Calculated properties

We ran r2SCAN meta-GGA on ordered Ag2ZnIn0.5Ga0.5 (No. 65) and found that its volume is 17.0 Å³/atom.
We ran HSEsol on YCo3B2 (No. 191) (at 10 gigapascals) and found that its volume is 9.9 Å³/atom. In the lab, YCo3B2 (P6/mmm) at ambient pressure shows a volume of 11.18 Å³/atom (diffraction).
We ran MS0 on Pt3Cu2 (No. 164) and found that its volume is 13.5 Å³/atom.
When α-lead(II) oxide ((110) plane strained biaxially by +1.5%) is calculated with rVV10, the volume is 21.3 Å³/atom. When unstrained PbO (P4/nmm) is measured, the volume is 19.64 Å³/atom (diffraction).
We ran DFT-LDA on ordered Ga0.75Al0.25N (No. 156) ((0001) plane strained biaxially by -2.4%) and found that its volume is 10.5 Å³/atom.
We ran r2SCAN+rVV10 on WC-type ZrSe (P-6m2) and found that its volume is 19.9 Å³/atom.
We ran CHGNet 0.3.0 (machine-learned potential) on LaCo2B2 (No. 139) (at 12 gigapascals) and found that its volume is 12.0 Å³/atom.
We ran PET-OMAD-S (machine-learned potential) on ordered Ba0.5Ca0.5AgP (No. 164) and found that its volume is 22.4 Å³/atom.